Calculated properties

With r2SCAN+rVV10, we obtain for OsGa (Pm-3m) (cell parameters taken from FeGa) a N(E) within ~0.2 eV of EF of 0.599 states/eV per atom and a mean Fermi speed of 7.263 10⁵ m/s.
Calculations on PbGe4S2Se3 (R3m) with PBEsol yield a lowest zone-centre optic mode frequency (negative when imaginary) of 33.96 cm-1.
With TPSS, we obtain for PtRuNi2Si2 (P4mm) a computed E_gap of 0.0 eV.
With optB88-vdW, we obtain for Au4TeSe5 (I4/m) (on the lattice of Ag4TeSe5) a computed E_gap of 0.0 eV.
Calculations on CaCoF6 (R-3m) with r2SCAN+rVV10 yield a total magnetic moment per atom of 0.6 Bohr magnetons per atom.
With WC, we obtain for InGaO3 (Pcca) a computed E_gap of 1.3 eV. When InGaO3 (β-Ga2O3 type, C2/m) is measured, the band gap is 3.3 eV (approximate).
Calculations on ordered Sn0.25Ge0.75Se0.25Te0.75 (R3m) with PET-OMAD-S (machine-learned potential) yield an elastic stiffness constant C44 of 23.57 GPa, a Poisson's ratio (Hill) of 0.297, a longitudinal sound velocity vl (polycrystalline) of 3.099 km/s, a shear sound speed (polycrystalline) of 1.664 km/s and a θD from elastic constants of 186.6 K.
Calculations on titanium mononitride (P-62m) with r2SCAN yield a cell volume per atom of 10 Å³ per atom. Experiment gives TiN (Fm-3m) a volume of 9.49 Å³/atom (diffraction).